First-principles data

We ran r2SCAN on olivine-type LiNiPO₄ and found that its average volume per atom is 9.8 Å^3/atom. Measurements on it find a volume of 9.81 Å³/atom (diffraction).

When Mo (Im-3m) is calculated with PBEsol, the net spin moment is 0.00 μB per atom.

We ran PBE0 on hematite (Fe₂O₃) and found that its calculated smallest direct band-gap energy Eg,dir is 4.21 eV. As measured, Fe2O3 (R-3c) has a smallest direct gap of 2.58 eV (corundum, photoelectrochemical spectral response).

We ran r2SCAN on ZnAl₂O₄ spinel (Fd3̄m) and found that its ε_inf is 3.20.

When fluorite-type AuGa₂ is calculated with revTPSS, the a-axis lattice constant is 6.078 Å. In the lab, it shows a = 6.075 Å (fluorite type).

When CdSiO3 (P21/c) is calculated with r²SCAN+rVV10, the a-axis lattice constant is 6.948 Å, the unit-cell parameter b is 7.264 Å, the cell parameter along the c axis is 15.008 Å and the β angle is 94.63 deg. Experimentally, it has a = 6.946, b = 7.256, c = 15.07 Å (on the paper's own axes).

We ran vdW-DF3-opt2 on GaN (remark: without LO-TO splitting) and found that its highest optical phonon frequency at Γ is 667 1/cm. As measured, it has a highest zone-centre phonon of 692 cm⁻¹ (300 K, inelastic x-ray scattering).

When NaCl-type TbN is calculated with optB88-vdW, the incompressibility is 167 GPa. Measurements on it find a bulk modulus of 176 GPa (high-pressure X-ray powder diffraction to 43 GPa).

When Tl₂Ba₂CaCu₂O₈ (I4/mmm) is calculated with HSE06+D3, the θ_Debye is 368 K. Measurements on Tl2Ba2CaCu2O8 (I4/mmm) find a Debye temperature of 254 K.

When GdNi (Cmcm) is calculated with B3LYP, the average volume per atom is 21.2 Å^3/atom. Experimentally, it has a volume of 20.62 Å³/atom (diffraction).

We ran PBE+U on orthoferrite YFeO₃ and found that its formation energy per atom is -2.79 eV atom⁻¹.

When tetragonal KN₃ is calculated with r²SCAN+rVV10, the a-axis lattice constant is 6.054 Å and the cell parameter along the c axis is 6.889 Å. When it is measured, a = 6.094, c = 7.056 Å (KHF2 type, tetragonal, X-ray diffraction).

When rock-salt CaS (Fm-3m) is calculated with r²SCAN-L, the νTO(Γ) is 231 1/cm. Experimentally, CaS (Fm-3m) has a zone-centre TO phonon of 229 cm⁻¹.

When CsYHgSe₃ (Cmcm) is calculated with revPBE, the formation energy per atom is -1.18 eV atom⁻¹.

When RhSi (P2₁/c) is calculated with LDA, the formation energy per atom is -0.89 eV atom⁻¹. As measured, RhSi (P213) has a formation enthalpy of -122.17 kJ/mol, or -0.63312 eV/atom.

When HgTe (F4̄3m) is calculated with r²SCANh, the average volume per atom is 35.1 Å^3/atom. Experiment gives it a volume of 33.70 Å³/atom (diffraction).